Cs2InCrI6 (Fm-3m), (110) surface, film thickness 16.6 Å by HSE06 (remark: not the ground state) -> largest on-site spin moment 3.376 Bohr magnetons
Sc2MnTeO8 (Cmmm) by r2SCAN -> largest on-site spin moment 2.651 Bohr magnetons
In2MnZr2Se6 (C2/m), (110) surface, film thickness 10.9 Å by HSE06 -> largest on-site spin moment 4.510 Bohr magnetons
NiCr2TiO6 (R3) by r2SCAN -> largest on-site spin moment 2.590 Bohr magnetons
Rb2MnHgCl6 (Fm-3m), (100) surface, film thickness 7.2 Å by r2SCAN+rVV10 (remark: not the ground state; doubtful: the run may have ended in a false, metastable or unconverged electronic or spin state) -> largest on-site spin moment 3.119 Bohr magnetons
VNi2Al3 (P4/mmm), (110) surface, film thickness 5.9 Å by WC (remark: doubtful: differences from other cells or methods may come from unequal k-meshes, smearings or other settings) -> largest on-site spin moment 2.012 Bohr magnetons
ZnVO3 (Cmcm) by PBEsol+U+SOC -> largest on-site spin moment 1.061 Bohr magnetons, largest magnitude of the atomic orbital moment μL 0.019 Bohr magnetons
Gd2Si2O7 (P21/c) by vdW-DF2 -> largest on-site spin moment 6.758 Bohr magnetons
Zr3RhCo2Ga3, (10-10) film, about 12 Å thick (on the ordered crystal's own axes), with Mn for the outermost Co by r2SCAN (remark: doubtful) -> largest on-site spin moment 4.057 Bohr magnetons
HfCrFeAl (F-43m) by r2SCAN-L -> largest on-site spin moment 3.004 Bohr magnetons
manganese(IV) oxide (MnO2) (Fd-3m) by PBEsol+U (remark: not the ground state) -> largest on-site spin moment 3.146 Bohr magnetons; vs measured: MnO2 (P42/mnm): ordered moment 2.34 μB (for Mn)
ZrFeCo4 (F-43m) by PBEsol -> largest on-site spin moment 2.796 Bohr magnetons